r2SCAN+rVV10 run on rock-salt SnAs (Fm-3m) finished: density = 6.85 g/cm³, energy above competing phases = -8 meV/atom, cohesive energy = 3.35 eV/atom, states at Fermi level = 0.30 per eV per atom
DFT-r2SCAN run on cubic K2LiAlF6 (Fm-3m, No. 225) finished: density = 3.15 g/cm³, energy above competing phases = -34 meV/atom, cohesive energy = 4.71 eV/atom; vs experimental value: K2LiAlF6 (high-temperature form, P3m1): density = 2.996 g/cm³ (single crystal, directly measured density)
r2SCAN+rVV10, averaged at 300 K run on cubic RbPbBr3 (Pm-3m) finished: mean hole mass = 0.17 mₑ
DFT-r2SCAN run on YAgZnP2 (P3m1), gap: HSE06, wavelength: 589, thickness: 500 finished: theoretical Kane energy of the transition across the least direct gap = 1.68 eV
DFT-r2SCAN run on LiAlGe (F-43m) finished: formation energy = -0.36 eV/atom
PBEsol, quasi-harmonic to first order run on Au2TiAl (Fm-3m, No. 225) finished: mean linear thermal expansion from 300 to 1000 K by PBEsol = 14.8 10⁻⁶/K, mean linear thermal expansion at 300 K by PBEsol = 14.3 10⁻⁶/K, mean Grüneisen parameter at 300 K by PBEsol = 2.68
DFT-r2SCAN run on ErPtSi (Pnma, No. 62), (101) surface finished: surface energy = 1.35 J/m2
isotropic Eliashberg theory in PBEsol run on L10 PtHg finished: superconducting temperature by isotropic Eliashberg theory = 0.0 K
DFT-PBEsol run on inverse perovskite La3InN finished: ratio of the highest to the lowest resistivity by direction = 1.00, phonon-limited resistivity at 300 K along the best direction = 33.31 μΩ cm, resistivity at 300 K of a square wire 8 nm wide = 48.7 μΩ cm, Drude lifetime of the electrons at 300 K = 11.5 fs, plasma energy in PBEsol = 3.57 eV, phonon-limited resistivity at 77 K by Ziman's formula = 6.02 μΩ cm
DFT-PBEsol run on LuNi2Al (Fm-3m, No. 225) finished: theoretical band gap = 0.00 eV
DFT-PBEsol run on Y3Al (P6_3/mmc, No. 194) finished: phonon-limited resistivity at 300 K along the best direction = 94.77 μΩ cm, ratio of the highest to the lowest resistivity by direction = 1.19, phonon-limited resistivity at 77 K by Ziman's formula = 21.47 μΩ cm, rise of the phonon-limited resistivity with temperature at 300 K = 0.35 % per K, Drude lifetime of the electrons at 300 K = 5.1 fs, plasma energy in PBEsol = 2.99 eV
PBEsol, at 300 K with vibrations run on CeCoSi2 (Cmcm, No. 63) finished: volume at 300 K with vibrations by PBEsol = 16.40 Å³ per atom
DFT-r2SCAN run on LiSbF6 (Fm-3m) finished: formation energy = -2.73 eV/atom
DFT-r2SCAN run on NaZnP (P4/nmm, No. 129), temperature: 300 finished: lattice thermal conductivity in its best direction at 300 K by the Boltzmann equation in r2SCAN = 3.59 W/(m K), lattice thermal conductivity in its worst direction at 300 K by the Boltzmann equation in r2SCAN = 2.25 W/(m K), ratio of the best direction's lattice thermal conductivity to the worst's at 300 K by the Boltzmann equation in r2SCAN = 1.60, mean lattice thermal conductivity with one isotope of each element at 300 K by the Boltzmann equation in r2SCAN = 3.17 W/(m K), mean width of the phonons, as a share of their frequency, at 300 K by the Boltzmann equation in r2SCAN = 3.2 %, free path beyond which half of the heat is carried at 300 K by the Boltzmann equation in r2SCAN = 18.0 nm
r2SCAN+rVV10 run on NaSbSe2 (R-3m, No. 166) finished: formation energy = -0.73 eV/atom
DFT-HSE06 run on CsPbI3 (Cmcm) finished: theoretical least direct gap = 3.08 eV
DFT-r2SCAN run on BaPtAl3 (I4mm, No. 107) finished: net magnetic moment = 0.00 μB/atom
r2SCAN+rVV10 run on half-Heusler ZrRhSb, (210) surface (remark: may be polar) finished: surface energy = 2.11 J/m2
r2SCAN+rVV10 run on KZnAs (P63/mmc) finished: lowest optical vibration = 51 cm⁻¹, highest vibration at Γ, with the longitudinal shift = 272 cm⁻¹, frequency of K in step with its own copies = 115.5 cm⁻¹
PBEsol, fully quasi-harmonic run on Heusler Ni2HfAl (Fm-3m) finished: mean linear thermal expansion at 300 K in the full quasi-harmonic approximation by PBEsol = 11.4 10⁻⁶/K
r2SCAN+rVV10 run on cubic CsPbBr3 (Pm-3m, No. 221) finished: density-of-states mass of the electrons = 0.81 mₑ, electron mass in the lightest direction = 0.27 mₑ, electron mass in the heaviest direction = 0.27 mₑ, electrons' distance to the next band at their edge = 0.00 eV, density-of-states mass of the holes = 0.17 mₑ, hole mass in the lightest direction = 0.17 mₑ; vs experimental value: CsPbBr3 (Pnma): hole mass = 0.26 m_e (angle-resolved photoelectron spectroscopy)
Boltzmann equation in r2SCAN run on eitelite Na2Mg(CO3)2 finished: mean lattice thermal conductivity in r2SCAN at 300 K = 3.25 W/(m K), ratio of the best direction's lattice thermal conductivity to the worst's at 300 K by the Boltzmann equation in r2SCAN = 1.31, lattice thermal conductivity in its worst direction at 300 K by the Boltzmann equation in r2SCAN = 2.68 W/(m K), mean width of the phonons, as a share of their frequency, at 300 K by the Boltzmann equation in r2SCAN = 3.6 %
r2SCAN, of the electrons alone, at long wavelengths run on K2SnF6 (P-3m1, No. 164) finished: refractive index = 1.435, birefringence = 0.012
r2SCAN, of the electrons alone, at long wavelengths run on elpasolite Cs2KAlF6 (Fm-3m, No. 225) finished: refractive index = 1.480, birefringence = 0.000